First-principles data

MACE-MPA-0 (machine-learned potential) run on orthorhombic Hf3CoRu2B3 (Amm2, No. 38), biaxial ε∥ = +1%, (100) plane finished: E_strained − E_unstrained = 3.021 meV/atom, average in-plane stress (tensile positive) = 3.782 GPa
DFT-r2SCAN run on rhombohedral AgAlO2 (R-3m, No. 166) finished: computed band gap Eg = 1.38 eV; vs experiment: band gap = 3.2 eV (3-layer polytype, powder, diffuse reflectance)